DFT results

ordered Mg0.5Zn0.5S0.5Se0.5 in No. 156, neutral magnesium self-interstitial, 48-atom cell, from the pure elements | PBEsol | defect formation enthalpy ΔH_f: 1.10 eV
chalcopyrite ZnGeP2 in I-42d, (110) surface, 3.9 Å film | GLLB-SC | theoretical band gap: 2.26 eV; vs lab value: bulk ZnGeP2 (I-42d): band gap = 2.1 eV (single crystal, 300 K)
ordered Ga0.5Al0.5N in No. 156, (11-20)-oriented surface, 6.3 Å film | HSE06@PBE | ionization potential: 6.75 eV
Sn2GeSiO8 in Cmmm | r2SCAN | a: 6.347 Å | cell parameter along the b axis: 6.481 Å | lattice constant c: 6.004 Å
SbGa2AlP4 in C2 | r2SCAN | a: 8.888 Å | cell parameter along the b axis: 9.950 Å | lattice constant c: 3.868 Å | theoretical density: 4.001 g/cm^3 | mean NN distance: 2.384 Å | mean Sb–neighbor distance (4 nearest neighbors): 2.635 Å
CdCl2 in No. 166, ultrathin sheet, 1 layer | PBE+D3(BJ) | cleaving energy: 0.19 J/m2
Al2GaP2As in No. 44, (010)-oriented surface, 11.7 Å film | HSE06@PBE | EA: 4.04 eV
LaYO3 in No. 156, (11-20)-oriented surface, 7.6 Å film | r2SCAN | EA: 0.96 eV
tetragonal PbTiO3 in No. 99 | SevenNet-0 (machine-learned potential) | average volume per atom: 14.3 A^3/atom; vs lab value: volume = 12.68 Å³/atom (298 K, diffraction)
P, sheet, under +0.8% of biaxial strain in its plane | PBE | a: 3.326 Å | cell parameter along the b axis: 4.660 Å | vertical height h between the lowest and highest atoms: 2.106 Å
YCu2 in No. 74, (100)-oriented surface, 4.2 Å film | PBEsol | γ_surf: 1.57 J/m2
InGa5P3Sb2As in No. 6 | PBEsol | excess enthalpy over a mechanical mixture of Pm InGa5P3As3 and Pm InGa5P3Sb3: 3.266 meV atom⁻¹
CoWP in Pnma, (100) surface, 11.6 Å film | PBE | work function: 4.94 eV
beta-brass (CuZn) in No. 221, (110)-oriented surface, 10.3 Å film | PBE+D3 | N(E) within ~0.2 eV of E_F: 0.343 states/eV per atom
ordered Hf0.5Ti0.5Si2 in No. 22 | PBEsol | a: 4.888 Å | cell parameter along the b axis: 8.360 Å | lattice constant c: 8.710 Å
AlGa5Se3S3, ultrathin sheet | PBE (remark: doubtful) | EA: 4.10 eV
ordered InTe0.5Se0.25S0.25 in No. 8, ultrathin sheet, 1 layer | LDA (remark: doubtful) | ionization potential: 5.26 eV
ZnSnO3 in No. 12, (100)-oriented surface, 10.4 Å film | PBE+D3 (remark: doubtful: it includes the strain energy of another functional's geometry) | γ_surf: 1.13 J/m2
NbBi in No. 109, (110)-oriented surface, 5.5 Å film | PBE | γ_surf: 0.28 J/m2
ordered AlAs0.75P0.25 in No. 221 | PBE | N(E) within ~0.4 eV of E_F: 0.364 states/eV per atom | G_H: 34.92 GPa | Young's modulus E in the Hill approximation: 92.21 GPa | excess enthalpy over a mechanical mixture of Fm-3m AlAs and Fm-3m AlP: 15.25 meV atom⁻¹ | Poisson's ratio (Voigt–Reuss–Hill average): 0.320 | polycrystalline P-wave velocity: 5.633 km/s
Nb3Ni8 in No. 12 | LDA | N(E) within ~0.4 eV of E_F: 0.601 states/eV per atom
ordered Cd0.5Zn0.5S in No. 160, (11-20)-oriented surface, 3.9 Å film | MACE-MPA-0 (machine-learned potential) | γ_surf: 0.25 J/m2
ScIn2GaO6 in No. 187, (11-20)-oriented surface, 3.4 Å film | PBE | ionization potential: 6.28 eV
Li2RhGa in No. 216, gold incorporated on the rhodium sublattice, 1 in 8 | PBEsol (remark: doubtful) | substitution energy: -0.17 eV